DFT results

CsNbW₂Se₆ (P-62m) | r2SCAN+rVV10 | cell volume per atom 27.2 Å³ per atom
CsGe₈H (P2₁/m) | r²SCAN | cell volume per atom 23.8 Å³ per atom
YBi₆S₄ (R-3m) | r²SCAN | cell volume per atom 30.5 Å³ per atom
V₂Mo (P-3m1) | r²SCAN | cell volume per atom 14.0 Å³ per atom
Ag₂HgZn₂ (I4/mmm) | r2SCAN+rVV10 | cell volume per atom 16.7 Å³ per atom
MgHf₂ZrN₄ (P4/mmm) | r²SCAN | cell volume per atom 11.4 Å³ per atom
Cd2SnSiAs4 (I-4) | HSE06+D3 | cell volume per atom 25.0 Å³ per atom
Sc₄As₃Te (Cmmm) | r²SCAN | cell volume per atom 21.7 Å³ per atom
TiNb₃V₇Mo (P3m1) | r²SCAN | cell volume per atom 15.2 Å³ per atom
CrB-type strontium monogermanide | r2SCAN+rVV10 | cell volume per atom 28.4 Å³ per atom; vs experiment: volume 28.46 Å³/atom (diffraction)
Zn₄B₆O₁₃ (I-43m) | PBEsol | cell volume per atom 9.0 Å³ per atom; vs experiment: volume 9.09 Å³/atom (diffraction)
MgSnAsP (Pna2₁) | r²SCAN | cell volume per atom 26.3 Å³ per atom
Sm₈Si₄O₁₄Te₅Se (I4₁/amd) | r2SCANh | cell volume per atom 17.3 Å³ per atom
Li₂Ti₃Pd₂AuTlAl₂ (Imm2) | B3LYP | cell volume per atom 16.6 Å³ per atom
Mg2RhSi2 (C2/m) | r²SCAN | cell volume per atom 16.7 Å³ per atom
KNaGa₂Sb₈ (Pmn2₁) | r2SCAN+rVV10 | cell volume per atom 31.3 Å³ per atom